Simulation summary

crystal, symmetry, case, experiment, method, remark, calculated min. direct gap [eV]
BeIBr, Ima2, -3.6% biaxial strain in the (001) plane, -, r2SCAN, -, 5.024
marcasite FeS2, Pnnm, -, -, HSE03, -, 2.432
Ga₃P₂As, P4̄m2, +1.5% uniaxial strain along [100], -, PBE0@PBE, -, 2.594
KNbO3, Pm-3m, -, -, PBEsol, -, 2.101
AlBN2, Amm2, -, -, PBE+D3(BJ), -, 2.718
Bi₂Mg₂Ca, P3̄m1, -, -, PBEsol, -, 0.486
yttrium orthoniobate, P4̄m2, at 10 GPa, "YNbO4 (monoclinic fergusonite, C2/c) at ambient pressure: band gap = 4.56 eV (powder, 300 K, diffuse reflectance)", LDA, -, 1.982
GeSi₃O₈, Cmmm, "+2.4% biaxial strain in the (001) plane, other dimensions held", -, PBE0@PBE, -, 6.153
AlIn₂As₃, Imm2, on the lattice of In2AlP3, -, PBEsol, -, 0.901
Hg₃MgGe₂Se₈, C2, +1.6% biaxial strain in the (001) plane, -, HSE06, -, 1.254
Ge₅Si₃, P3m1, -0.5% uniaxial strain along [11-20], -, HSE06, "doubtful: the step to a band edge, which was taken from another method's bands, may not hold here", 0.891
ZnMg₂O₃, P3̄m1, "+1.5% biaxial strain in the (0001) plane, other dimensions held", -, HSE06@PBE, -, 4.875